First-principles data

rVV10 run on W3MoTe8 (P-6m2), point defect As_Te (site 1 of 4), with 12.5% arsenic (remark: doubtful: the cells may differ in a second way, such as a distortion that only some of them made, so their differences needn't come from the stated change) finished: total spin moment per cell = 0.278 μB, maximum spin magnetic moment on a single atom = 0.110 μB
r2SCAN meta-GGA run on TaZrCu (I4mm), point defect Ta_Zr⁰, 27-atom supercell finished: mean density of states in a window of roughly ±0.4 eV centred on EF = 0.863 states/eV per atom
PBE+D3 run on InGaS2 (P-3m1), nanosheet, 1 ML (remark: doubtful) finished: VBM depth below vacuum = 6.56 eV
DFT-LDA run on CuGaBr4 (P2/m), nanosheet, 1 ML finished: calculated direct band gap = 0.472 eV
HSE06@PBE run on LiMgN (Pnma) finished: calculated band gap = 3.51 eV; vs measured: LiMgN (alloy, Fm-3m): band gap = 3.3 eV
r2SCAN meta-GGA run on zinc-blende aluminium arsenide, (1 1 0) slab, 6.1-Å-thick slab finished: VBM depth below vacuum = 5.60 eV; vs measured: AlAs (F-43m): ionisation energy = 6 eV
DFT (PBEsol) run on wurtzite cadmium(II) sulfide (P63mc), (10-10) slab, 3.6-Å-thick slab finished: VBM depth below vacuum = 5.73 eV; vs measured: CdS (P63mc): ionisation energy = 7.26 eV (photoemission)
DFT (PBEsol) run on CuNi3Zn4 (I4/mmm), point defect Ag_Ni (next to 4 Ni and 8 Zn), 16.7% Ag doping, +1.6% biaxial strain in the (001) plane (remark: doubtful) finished: c = 6.796 Å
DFT (PBE) run on Sr2PtAgAs2 (P-6m2), neutral Pt vacancy, 24-atom cell (remark: doubtful: the average over energy may be far from the value at the Fermi level itself, and can even change the other way) finished: mean density of states in a window of roughly ±0.4 eV centred on EF = 0.271 states/eV per atom
HSE06 hybrid DFT run on InAlS3 (Cm), sheet, 3 layers finished: calculated band gap = 1.88 eV
DFT (PBE) run on In3Ga2PAs4 (R3m), (11-20) slab, 6.3-Å-thick slab finished: electron affinity χ = 4.48 eV
DFT (PBE) run on CuPt-type InGaAs2, (11-20) slab, 4.2-Å-thick slab finished: calculated band gap = 1.54 eV; vs measured: Ga0.5In0.5As (alloy): band gap = 0.8 eV (polycrystal, 100 K, direct, n = 5e16 to 2.5e18 cm-3, photoconductivity)